Calculated properties

PET-OMat-S+D3(BJ) (machine-learned potential) gives trigonal ordered AlP<sub>0.75</sub>As<sub>0.25</sub> (P3m1) a single-crystal elastic constant C44 of 36.12 GPa, a Poisson's ratio (Hill) of 0.282, a Vickers hardness (empirical model) of 6.564 GPa, a polycrystalline longitudinal sound velocity of 7.219 km s⁻¹, a transverse sound velocity v<sub>t</sub> of the polycrystalline aggregate of 3.980 km s⁻¹ and a Θ<sub>D</sub> (elastic) of 479.7 K.

r2SCAN+SOC gives Hf substituting for Zr in YZrMo4 (F-43m) (1 in 4) a near-Fermi-level density of states (DOS, window half-width ≈ 0.4 eV) of 0.860 states/eV per atom.

r2SCAN+D3(BJ)-ATM gives a nanosheet of monoclinic Se8 Sn3 Zr1 (P2/m) (layer count 1) an energy of cleavage of 0.24 J/m^2.

When bulk CsIO3 (R3m) is measured, the band gap is 4.2 eV (powder). HSE12s gives the (100) surface of CsIO3 (Pmn21) (13.1 Å film) a calculated band gap of 4.89 eV.

hybrid DFT (HSE06) predicts that tetragonal B2 Co2 Gd1 (I4/mmm) (remark: doubtful: it includes the strain energy of another functional's geometry) has a formation energy per atom of -0.31 eV per atom.

hybrid DFT (HSE06) predicts that Zr3Pt (Pm-3n) has a calculated band gap of 0.00 eV.

DFT (r2SCAN) predicts that the (10-10) surface of Ta2Ni3Al (P63/mmc) (12.6 Å film) has a calculated band gap of 0.00 eV.

DFT-PBEsol gives monoclinic Ca1 Cu1 La1 Pd1 (Pm) an average volume per atom of 23.6 A^3/atom.

DFT (r2SCAN) gives O-site C in trigonal O1 Ti6 (P-31c) (1 out of 6) a near-Fermi-level density of states (DOS, window half-width ≈ 0.4 eV) of 0.728 states/eV per atom.

DFT (r2SCAN) gives the neutral Ti self-interstitial in monoclinic Rb1 Se8 Ti5 (C2/m) (relative to the pure elements, supercell of 28 atoms) an E<sub>form</sub> of -0.06 eV.

DFT-PBEsol predicts that Sb substituting for B in Mg3BN3 (P63/mmc) (1 in 6) has a calculated largest gap near E<sub>F</sub> of 0.941 eV and a calculated ε(lowest unoccupied) − ε(highest occupied) of 0.941 eV.

DFT-PBEsol gives the (100) surface of Ir4Rh4Ni (I4/mmm) (8.0 Å film) a workfunction of 4.83 eV.

TM gives tetragonal Ir1 Mg1 Sc2 (110) (P4/mmm) (t<sub>film</sub> = 4.4 Å) a near-Fermi-level density of states (DOS, window half-width ≈ 0.2 eV) of 0.978 states/eV per atom.

DFT (r2SCAN) predicts that rhombohedral P2 Y1 Zr1 (11-20) (R-3m) (t<sub>film</sub> = 13.3 Å) has a near-Fermi-level density of states (DOS, window half-width ≈ 0.2 eV) of 0.436 states/eV per atom.

When Co0.75Mn0.25 (alloy, Fm-3m) is measured, the ordered moment is 0.6 μB (for Co, average moment). WC gives hexagonal Co3 Mn1 (P-6m2) (remark: doubtful) a near-Fermi-level density of states (DOS, window half-width ≈ 0.2 eV) of 1.362 states/eV per atom, a mean carrier speed at the Fermi energy of 2.705 10⁵ m/s, a spin polarisation of the electronic states near the Fermi level of 6.78 % and a largest local magnetic moment (spin contribution) of 1.437 Bohr magnetons.

DFT-PBEsol gives cubic Al1 N1 Y3 (Pm-3m) a near-Fermi-level density of states (DOS, window half-width ≈ 0.4 eV) of 0.379 states/eV per atom.

PET-MAD-S 1.6 (machine-learned potential) gives a neutral Cd-on-Na antisite defect in orthorhombic Br4 Cd1 Na2 (Cmmm) (relative to the pure elements, supercell of 28 atoms) an E<sub>form</sub> of 2.27 eV.

r2SCAN+D3(BJ) gives triclinic Hf2 Nb1 Te8 Ti1 (P1) a length of lattice vector a of 3.838 Å, a b-axis length of 6.663 Å and a c of 13.98 Å.

DFT (r2SCAN) gives orthorhombic Fe1 Mn6 Pd1 (Pmm2) (remark: doubtful) an average volume per atom of 14.7 A^3/atom.

r2SCAN+rVV10 gives the neutral H self-interstitial in orthorhombic K<sub>2</sub>HN<sub>3</sub>C<sub>3</sub>O<sub>3</sub> (Cmcm) (relative to the pure elements, supercell of 24 atoms) (remark: doubtful: it includes the strain energy of another functional's geometry) an E<sub>form</sub> of 1.86 eV.

DFT (r2SCAN) gives monoclinic C1 K1 N1 Se1 (010) (P2<sub>1</sub>/c) (t<sub>film</sub> = 3.7 Å) a surface energy σ of 0.15 J/m^2.

GAM predicts that I-site Br (4-fold site) in orthorhombic Cs1 I3 Yb1 (Pnma) (1 out of 24) (remark: 4f levels left out) has a calculated largest gap near E<sub>F</sub> of 3.621 eV and a calculated ε(lowest unoccupied) − ε(highest occupied) of 3.621 eV.

DFT (r2SCAN) gives a neutral Ca-on-Sr antisite defect in triclinic As3 Ca1 Sr1 Zn2 (P-1) (simulation box of 28 atoms) an average outward relaxation of the first-neighbor shell around the defect of -0.035 Å and a largest displacement of a host atom of 0.049 Å.

In experiments on Ta2C (P-3m1), a = 3.104, c = 4.941 Å (Mo2C type, pseudohexagonal). DFT (r2SCAN) predicts that α-ditantalum carbide (P-3m1) has a length of lattice vector a of 3.109 Å and a c of 4.944 Å.